Calculated properties

Formula, Symmetry, System, observed, Theory, Remark, Result
Al2CO, R3m, -, "Al2CO (wurtzite, P63mc): density = 3.09 g/cm³ (X-ray density)", PBE+D3(BJ), -, lattice parameter a 3.228 Å; c-axis lattice parameter 15.14 Å; volumetric mass density 2.990 g cm⁻³; mean nearest-neighbour distance 1.913 Å
Zr5CuPb3, P63/mcm, at 1 GPa, -, r²SCAN+SOC, -, N(E) within ~0.4 eV of EF 0.728 states/eV per atom
rhombohedral BiFeO3, "R3c, #161", +2.4% biaxial strain in the (0001) plane, "unstrained BiFeO3 (R3c): ordered moment = 3.8 μB (for Fe, approximate)", PBEsol, -, largest atomic spin magnetic moment 3.641 μ_B; direction-averaged in-plane stress σip (positive for tension) 6.956 GPa
cubic Co1 P1 Zr1, "F-43m, #216", -, -, PBE, -, formation energy -0.99 eV/atom
hexagonal Mo1 S2 Se2 W1, "P-6m2, #187", -, "Mo1 S2 Se2 W1 (alloy, P63/mmc): optical gap = 1.74 eV (nanostructure, UV-Vis absorbance)", GW (G0W0@PBE), doubtful, calculated band gap 0.91 eV
GaPN2O, Cm, -3% biaxial strain in the (001) plane, -, PBEsol, -, longest center-to-vertex distance in the P coordination polyhedron 1.643 Å; lattice strain perpendicular to the (001) planes 1.070 %
rhombohedral Co2 Ni1 Ru2 Si10, "R3m, #160", -, -, PBE, -, average volume per atom 13.8 Å3/atom
monoclinic C1 P5 Zr6, "C2/m, #12", -, -, PBEsol, -, average distance from the P site to its 6 nearest neighbors 2.629 Å
cubic Al, "Im-3m, #229", -, -, r2SCAN, doubtful: the cell is unstable against strain in DFT, c11 59.75 GPa; c12 96.43 GPa; c44 57.86 GPa
rhombohedral Fe1 Pd1, "R-3m, #166", -, -, PBEsol, not the ground state, formation energy 0.09 eV/atom
hexagonal-diamond Ge, -, -, "Ge (Fd-3m): shear modulus = 54.5 GPa (isotropic aggregate from single-crystal elastic constants), Young's modulus = 138 GPa", PET-OMat-S (machine-learned potential), -, Hill shear modulus 40.60 GPa; Young's modulus (Voigt–Reuss–Hill average) 96.66 GPa; c11 110.2 GPa; c12 30.68 GPa; c13 13.63 GPa; c33 132.1 GPa
Tl2CdGeTe4, I-42m, -, -, PET-MAD-S 1.6 (machine-learned potential), -, formation energy -0.37 eV/atom
orthorhombic Ba1 Ca1 Hf1 O6 Zr1, "Pmmm, #47", -, -, PBE, -, me* 0.51 m_0
monoclinic Ge1 Li2 S3, "Cc, #9", +3.38% shear strain between [001] and [010], -, PBE, doubtful, directionally averaged hole effective mass (harmonic mean) 0.823 m_0
rock salt RbH, -, -, "band gap = 4.91 eV (powder, optical transmission)", GW (G0W0@PBE), -, calculated band gap 5.22 eV
trigonal Ge2 Se1 Te1, "P3m1, #156", +1.5% uniaxial strain along [11-20], -, HSE06, -, calculated band gap 0.47 eV
tetragonal Cd1 F4 Fe1, "P4/mmm, #123", -, -, MACE-MPA-0 (machine-learned potential), -, maximum phonon frequency at Γ (simulation cell) 431.0 cm^-1
KCuNbN2, P-4m2, on the lattice of KCuVN2, -, PBE, -, N(E) within ~0.2 eV of EF 0.476 states/eV per atom
orthorhombic Ge1 Si3 Ti2 W2, "Pmm2, #25", -, -, PBEsol, -, lattice parameter a 3.040 Å; b-axis lattice constant 8.040 Å; c-axis lattice parameter 4.782 Å; volumetric mass density 8.811 g cm⁻³; mean nearest-neighbour distance 2.602 Å; minimum first-shell distance around Ti 2.603 Å
orthorhombic Cd8 S1 Se1 Te6, "Pmm2, #25", -, -, PBE, -, me* 0.05 m_0
rhombohedral Cu1 Ga1 In1 O4, "R3m, #160", +1.5% uniaxial strain along [11-20], -, PBE, -, net magnetization 0.14 Bohr magnetons per atom
rhombohedral C2 N3 Nb5, "R-3m, #166", -, -, r2SCAN, doubtful, N(E) within ~0.2 eV of EF 0.386 states/eV per atom
tetragonal B1 Nb2, "I4/mcm, #140", -, -, PET-OMat-S (machine-learned potential), -, formation energy -0.42 eV/atom
monoclinic Al1 In1 N3 Sc1, "Cm, #8", -, -, PET-OMAD-S (machine-learned potential), -, Hill shear modulus 55.95 GPa; Young's modulus (Voigt–Reuss–Hill average) 149.2 GPa; polycrystalline Poisson's ratio ν (Hill average) 0.334; polycrystalline longitudinal sound velocity 6.833 km s⁻¹; transverse sound velocity vt of the polycrystalline aggregate 3.415 km s⁻¹; θD from elastic constants 482.6 K
cubic CaF2, -, +2.25% shear strain between [001] and [110], -, SevenNet-l3i5 (machine-learned potential), -, strain energy per atom 0.624 meV per atom; shear stress component 0.634 GPa
hexagonal B2 Co3 Zr1, "P6/mmm, #191", +2% uniaxial strain along [11-20], -, PBEsol, without LO-TO splitting, ω_max(Γ) 678 cm^-1
hexagonal C1 Sn1, "P6_3mc, #186", -, -, r2SCAN, -, lowest zone-center optical phonon frequency (negative if imaginary) 58.63 cm^-1
orthorhombic Cu2 Hf1 Zr1, "Pmma, #51", -, -, PBE, -, longest center-to-vertex distance in the Hf coordination polyhedron 3.308 Å
In2 Se1 Te1, -, "freestanding sheet, +2% biaxial strain in its plane", -, rSCAN, doubtful, valence band maximum below the vacuum level 5.73 eV
Se, C2/m, at 0.5 GPa, -, LDA, doubtful, N(E) within ~0.2 eV of EF 0.165 states/eV per atom
orthorhombic Al1 N2 Sc1, "Pna2_1, #33", -, -, PET-MAD-S 1.6+D3(BJ) (machine-learned potential), -, ΔE (vs. P-6m2 phase) -92.56 meV per atom
rhombohedral K1 La1 O2, "R-3m, #166", -, -, PBE, doubtful, directionally averaged hole effective mass (harmonic mean) 1.367 m_0